CdSnO2 (space group Pmn21), +0.75% uniaxial strain along [010]
functional: rev-vdW-DF2
volume: 15.9 Å³ per atom

triclinic C10H4Cl2N2S (space group No. 2)
functional: rVV10
volume: 12.4 Å³ per atom
measured: volume 13.25 Å³/atom (299 K, diffraction)

Ti4VC2N3 (space group R3m)
functional: PET-OMat-S (machine-learned potential)
volume: 9.7 Å³ per atom

hexagonal YNi2In intermetallic (space group No. 194)
functional: MACE-MPA-0 (machine-learned potential)
volume: 18.3 Å³ per atom

orthorhombic La1 S1 Se2 Yb1 (space group No. 36), +1.5% uniaxial strain along [010]
functional: DFT-r2SCAN
volume: 26.0 Å³ per atom

wurtzite-derived Zn2PN3
functional: DFT-PBEsol
volume: 10.4 Å³ per atom

tetragonal chromium molybdenum nitride (CrMoN2) (space group No. 123)
functional: DFT-PBEsol
volume: 9.3 Å³ per atom

dhcp Al (space group P63/mmc), +1.5% biaxial strain in the (0001) plane
functional: DFT-r2SCAN
volume: 16.2 Å³ per atom
measured: unstrained Al (Fm-3m): volume 16.60 Å³/atom (diffraction)

LaMn7O12 (space group Im-3)
functional: MACE-MPA-0 (machine-learned potential)
volume: 10.9 Å³ per atom

tetragonal Ba2 Ge1 Hf1 O6 (space group No. 123), +2% uniaxial strain along [100]
functional: MS2
volume: 13.4 Å³ per atom

trigonal Al1 Ga7 Se6 Te2 (space group No. 156), +2% uniaxial strain along [1-100]
functional: r2SCAN+D3(BJ)
volume: 26.2 Å³ per atom

α-Ta2C (space group No. 164)
functional: TPSS
volume: 13.8 Å³ per atom
measured: volume 13.77 Å³/atom (293 K, diffraction)